We ran hybrid DFT (HSE06) on La5AgS8 (space group I-4) (-0.8% biaxial strain in the (100) plane) and found that its mean atomic volume is 23.2 Å³/atom. When Ni4Si (space group P4/nmm) is calculated with DFT (PBEsol), the density ρ is 7.684 g/cc, the mean nearest-neighbor separation is 2.288 Å, the lattice constant a is 3.594 Å, the cell parameter along the c axis is 8.793 Å and the mean radius of the first coordination shell around the nickel site is 2.394 Å. We ran WC on MnNi2Li (space group Fm-3m) (remark: doubtful) and found that its electronic density of states near the Fermi level (within about 0.2 eV) is 0.356 states/eV per atom. We ran hybrid DFT (HSE06) on TaCu3 (space group Fm-3m) and found that its electronic density of states near the Fermi level (within about 0.2 eV) is 0.227 states/eV per atom and its average v_F is 6.253 10⁵ m/s. We ran PET-OMat-S (machine-learned potential) on CoSc2O (space group R-3m) (-3% uniaxial strain along [0001], other dimensions held) and found that its E(ε) − E(0) is 7.722 meV/atom and its stress along the uniaxial loading direction (positive for tension) is -5.763 GPa. When Ti4ZrC2Se (space group P-6m2) is calculated with DFT (PBEsol), the calculated bandgap is 0.00 eV. When Nb3Se (space group Pm-3n) is calculated with hybrid DFT (HSE06), the calculated bandgap is 0.00 eV. When Ni3Ge (space group P6_3/mmc) is calculated with PET-OMat-S (machine-learned potential), the formation enthalpy is -0.25 eV atom⁻¹. Experimentally, Ni3Ge (Pm-3m) has a formation enthalpy of -117 kJ/mol, or -0.303 eV/atom. We ran GLLB-SC on β-MgMoO4 (space group C2/m) (+4.5% uniaxial strain along [100]) and found that its calculated bandgap is 6.00 eV. In the lab, unstrained MgMoO4 (C2/m) shows a band gap of 4.97 eV (single crystal, optical absorption edge). We ran DFT (r2SCAN) on Ba3Ti2O7 (space group Imm2) (-2% biaxial strain in the (010) plane) and found that its maximum first-shell bond length around barium is 2.843 Å and its (010) out-of-plane strain is 1.508 %. When Th2NAsO (space group P2/m) is calculated with r2SCAN+rVV10, the calculated bandgap is 0.92 eV. We ran vdW-DF3-opt2 on Cs2YScO4 (space group P-3m1) and found that its calculated bandgap is 2.61 eV. When TiSiGe (space group P2/c) (-4.5% biaxial strain in the (010) plane) is calculated with DFT (r2SCAN), the calculated bandgap is 0.00 eV. We ran DFT (PBEsol) on CoNi2Si6 (space group I4/mmm) and found that its mean atomic volume is 12.7 Å³/atom. We ran DFT (r2SCAN) on Zr6Zn7 (space group R-3m) and found that its elastic constant C33 is 184.4 GPa, its elastic constant C44 is 55.62 GPa, its Poisson's ratio (Hill) is 0.276, its polycrystalline longitudinal sound velocity is 5.040 km/s, its transverse elastic wave velocity in the polycrystal is 2.805 km/s and its θ_D from elastic constants is 356.9 K. When BaSr3O3 (space group R3m) is calculated with hybrid DFT (HSE06), the lattice constant a is 8.222 Å, the cell parameter along the c axis is 9.935 Å, the density ρ is 3.839 g/cc and the mean nearest-neighbor separation is 2.447 Å. We ran hybrid DFT (HSE06) on BaSr2Ti3O9 (space group P-3m1) (+1.6% uniaxial strain along [11-20]) and found that its calculated direct gap E_g,dir is 3.434 eV. We ran hybrid DFT (HSE06) on KSrSb (space group P4/nmm) and found that its calculated direct gap E_g,dir is 1.847 eV and its median optical transition energy is 3.875 eV. We ran PET-OMat-S (machine-learned potential) on RuCuCo (space group Pmm2) and found that its compression modulus is 185 GPa. When FrLiHgS2 (space group I-4m2) is calculated with r2SCAN0, the E_onset (α = 10 μm⁻¹) is 3.735 eV, the reflectance R at λ = 589 nm is 14.74 %, the real part of the complex refractive index at 589 nm is 2.247, the absorption index k at 589 nm is 0.000, the real part of the complex refractive index at 193 nm is 2.390 and the absorption index k at 193 nm is 0.599. We ran PET-OMAD-S (machine-learned potential) on Ta5Nb2 (space group I4/mmm) (-1.5% biaxial strain in the (001) plane) and found that its mean atomic volume is 17.5 Å³/atom. When SrCaTeO5 (space group Cm) is calculated with DFT (PBEsol), the compression modulus is 92 GPa. When C16H8N2 (space group P-1) is calculated with PET-OMat-S+D3(BJ) (machine-learned potential), the mean atomic volume is 10.0 Å³/atom. As measured, it has a volume of 10.38 Å³/atom (103 K, diffraction). We ran PET-MAD-S 1.6 (machine-learned potential) on AgTePSe (space group R3m) (remark: without LO-TO splitting) and found that its highest-frequency Γ mode without LO–TO splitting is 331 cm⁻¹.